Calculated properties

SnGeSi4 (P3m1), at 4 GPa
functional: LAK
V/N: 22.4 Å³ per atom

Ge<sub>3</sub>Ga<sub>3</sub>Sb<sub>3</sub>Se<sub>2</sub>S (P31m, trigonal)
functional: r2SCAN+D3(BJ)-ATM
harmonic average of the effective mass of holes over crystal directions: 0.315 m₀
highest Gamma-point phonon wavenumber of the calculated cell: 299.2 1/cm
enthalpy of mixing ΔH<sub>mix</sub> from the P3m1 end members GeGaSbSe and GeGaSbS: -1.555 meV per atom

Ta5Nb (P4/mmm)
functional: r²SCAN
V/N: 18.0 Å³ per atom

BAl<sub>4</sub>As<sub>4</sub>Sb (I-4m2, tetragonal), +1.5% shear strain between [100] and [001]
functional: PET-OMAD-S+D3(BJ) (machine-learned potential)
energy relative to the unstrained structure: 0.677 meV per atom
shear stress σ<sub>s</sub>: 0.685 GPa

LiInSSe (I2<sub>1</sub>2<sub>1</sub>2<sub>1</sub>, orthorhombic), +1.5% uniaxial strain along [100]
functional: LDA
calculated direct band gap: 1.741 eV

AgHg<sub>2</sub>GaSe<sub>3</sub>S (Cm, monoclinic)
functional: PET-OMAD-S (machine-learned potential)
bulk modulus: 54 GPa

AsSO<sub>3</sub>F (P2<sub>1</sub>/m, monoclinic)
functional: r²SCAN
ΔH<sub>f</sub>: -1.36 eV/atom

CdCN<sub>2</sub> (cadmium cyanamide) (R-3m, rhombohedral)
functional: SevenNet-l3i5+D3(BJ) (machine-learned potential)
V/N: 13.4 Å³ per atom
experimental value: volume = 13.10 Å³/atom (diffraction)

Cu<sub>2</sub>STe (P-4m2, tetragonal)
functional: r²SCAN
lattice constant a: 3.810 Å
c lattice constant: 5.689 Å
theoretical density: 5.765 g/cm^3
average nearest-neighbor distance ⟨d<sub>NN</sub>⟩: 2.308 Å
shortest S–neighbor distance in the first coordination shell: 2.228 Å
distance from sulfur to the furthest atom in its first coordination sphere: 2.228 Å

Ti<sub>2</sub>AgAl<sub>3</sub> (Cmmm, orthorhombic)
functional: r2SCAN+SOC
ΔH<sub>f</sub>: -0.37 eV/atom

BiSBr (bismuth sulfobromide) (P6<sub>3</sub>mc, hexagonal)
functional: HSE06+D3(BJ)
calculated direct band gap: 2.421 eV
experimental value: BiSBr (Pnma): smallest direct gap = 2.03 eV (film, photothermal deflection spectroscopy)

MgYInSiO6 (R3)
functional: r²SCAN
harmonic average of the effective mass of holes over crystal directions: 2.485 m₀
highest Gamma-point phonon wavenumber of the calculated cell: 760.4 1/cm
enthalpy of mixing ΔH<sub>mix</sub> from the R-3 end members MgY<sub>2</sub>SiO<sub>6</sub> and MgIn<sub>2</sub>SiO<sub>6</sub>: 12.80 meV per atom

AgNi<sub>2</sub>Cu<sub>3</sub> (P6/mmm, hexagonal)
functional: r²SCAN
theoretical density: 8.932 g/cm^3
average nearest-neighbor distance ⟨d<sub>NN</sub>⟩: 2.438 Å
lattice constant a: 4.697 Å
c lattice constant: 4.048 Å
mean distance between the silver site and the 6 closest atoms: 2.712 Å

SrCaAl<sub>4</sub>O<sub>8</sub> (F-43m, cubic)
functional: r2SCAN+D3(BJ)-ATM
remark: without LO-TO splitting
highest optical phonon frequency at Γ: 815 1/cm

CsCl-type cesium iodide (Pm-3m, cubic)
functional: HSE06
calculated band gap: 4.69 eV
experimental value: band gap = 6.2 eV

Mg<sub>2</sub>MnI<sub>6</sub> (C2/m, monoclinic)
functional: r2SCAN+rVV10
remark: doubtful
harmonic average of the effective mass of holes over crystal directions: 0.877 m₀